Mg3STe2 (I-4m2) by DFT (LDA) → hole effective mass (harmonic mean over directions) 0.448 mₑ
ordered AlP$_{0.5}$As$_{0.5}$ (P3m1, trigonal), biaxial ε$_∥$ = +2.4%, (11$\bar{2}$0) plane by DFT-HSE06 → calculated lowest direct band-gap energy E$_{dir}$ 2.545 eV
Pb3NBi (Pm-3m) by DFT-PBE (remark: doubtful) → density of states within about 0.2 eV of the Fermi energy 0.505 states/eV per atom
ordered CuI$_{0.25}$Br$_{0.75}$ (P$\bar{4}$3m, cubic) by DFT-PBEsol → density 5.621 g/cc, mean nearest-neighbour distance 2.449 Å, cell parameter a 5.682 Å, mean bond length at the Br site for 4-fold coordination 2.437 Å, mean bond length at the I site for 4-fold coordination 2.533 Å
AuCu3-type ScGa$_3$, biaxial ε$_∥$ = -2.25%, (111) plane by DFT-r2SCAN → calculated band gap 0.00 eV; vs measured: unstrained ScGa3 (Pm-3m): band gap = 0 eV (a metal, no gap)
AlB2-type tantalum diboride (P6/mmm, hexagonal), under an applied pressure of 4 GPa by DFT-r2SCAN → density of states within about 0.2 eV of the Fermi energy 0.312 states/eV per atom, average Fermi velocity 9.221 10⁵ m/s, isotropically averaged Drude plasma energy 9.456 eV, in-plane Drude plasma frequency 9.313 eV, c-axis unscreened plasma energy 9.736 eV, ρ$_{0λ}$ averaged over transport directions 5.648 10⁻¹⁶ Ω m²
Be$_5$Co (F$\bar{4}$3m, cubic) by DFT (LDA) → average volume per atom 7.7 Å³/atom
W$_2$IrPt (Pmm2, orthorhombic) by DFT-PBE → density of states within about 0.2 eV of the Fermi energy 0.467 states/eV per atom, average Fermi velocity 5.562 10⁵ m/s
3C-carborundum (F$\bar{4}$3m, cubic), +1% uniaxial strain parallel to [110] by GFN1-xTB (tight binding) → calculated lowest direct band-gap energy E$_{dir}$ 3.773 eV; vs measured: unstrained SiC (3C, F-43m): smallest direct gap = 6.0 eV (298 K)
rhombohedral elemental antimony by DFT-r2SCAN (remark: doubtful) → density of states within about 0.2 eV of the Fermi energy 0.057 states/eV per atom
rock-salt ScSb (Fm-3m), at 1.5 GPa by DFT-PBEsol (remark: without LO-TO splitting) → highest Γ-point phonon frequency 230 cm-1
famatinite-type InGa3P4 (I-42m) by HSE06@PBE → calculated lowest direct band-gap energy E$_{dir}$ 2.147 eV